| crystal | symmetry | case | experimental value | theory | remark | result |
|---|---|---|---|---|---|---|
| Pt2Nb | Immm, No. 71 | - | volume = 15.60 Å³/atom (diffraction) | WC | - | mean atomic volume 15.7 Å³/atom |
| Ge2SeTe | Pmn2_1, No. 31 | biaxially strained by +2.4% in the (010) plane, cell otherwise fixed | - | evGW0@r²SCAN | - | calculated bandgap energy 1.18 eV |
| Al2Co5Ti3 | P4/mmm, No. 123 | - | - | PET-OMat-S (machine-learned potential) | - | elastic tensor component C44 86.23 GPa; Voigt-Reuss-Hill Poisson ratio ν_VRH 0.296; longitudinal sound speed in the polycrystalline material 6.414 km s⁻¹; isotropic aggregate VS 3.451 km s⁻¹; Debye temperature from elastic constants 492.4 K |
| GaZnAgS3 | Cm, No. 8 | - | - | mBJ | - | effective mass of electrons 0.28 m_0 |
| NbAg3SeTe3 | R3m, No. 160 | - | - | DFT (PBEsol) | - | Debye temperature from elastic constants 152.8 K |
| Cd3BeS2Se2 | R3m, No. 160 | - | - | PET-MAD-S 1.6+D3(BJ) (machine-learned potential) | - | bulk modulus B 60 GPa |
| Mo3W2Ta3 | Imm2, No. 44 | -0.5% equibiaxial strain in (010) | - | DFT (PBEsol) | - | density of electronic states g(E) within roughly 0.2 eV on either side of the Fermi level 0.514 states/eV per atom; total energy per atom referenced to zero strain 1.103 meV/atom; ⟨σ∥⟩ (tension positive) -2.113 GPa |
| In7AlSb8 | Amm2 | - | - | PET-OMat-S (machine-learned potential) | - | bulk modulus B 42 GPa |
| C30H18 | C2/c, No. 15 | P = 4 GPa | - | non-SCC DFTB+LJ (tight binding) | - | effective mass of electrons 3.18 m_0 |
| Bi2Sr2BaO6 | I4/mmm, No. 139 | - | - | HSE06 hybrid DFT | - | calculated Eg^dir 1.970 eV; hole effective mass (harmonic mean over directions) 0.268 m_0 |
| Fe3MnSi4 | R3, No. 146 | +0.8% equibiaxial strain in (0001) | - | DFT (PBEsol) | doubtful: the smearing may have much effect on the result | net magnetic moment μ 0.12 μB/atom |
| InCoFe | P3m1, No. 156 | - | - | PET-OMat-S (machine-learned potential) | - | elastic tensor component C44 41.17 GPa; Voigt-Reuss-Hill Poisson ratio ν_VRH 0.343; longitudinal sound speed in the polycrystalline material 4.471 km s⁻¹; isotropic aggregate VS 2.187 km s⁻¹; Debye temperature from elastic constants 302.5 K |
| Pd3PtNb2 | Pmm2, No. 25 | - | - | HSE06 hybrid DFT | - | density of electronic states g(E) within roughly 0.2 eV on either side of the Fermi level 0.462 states/eV per atom |
| Ti3Si4C7 | R3m, No. 160 | P = 1.5 GPa | - | HSE06 hybrid DFT | - | calculated bandgap energy 1.51 eV |
| TaNiCo2 | P4/mmm | - | - | EAM (force field) | - | Voigt–Reuss–Hill shear modulus 83.13 GPa; Hill-averaged Young's modulus 221.6 GPa; elastic tensor component C11 287.3 GPa; elastic tensor component C12 183.1 GPa; elastic tensor component C13 187.9 GPa; elastic tensor component C33 292.1 GPa |
| RuPtPdSi3 | P4mm | - | - | DFT (PBEsol) | - | mean atomic volume 13.5 Å³/atom |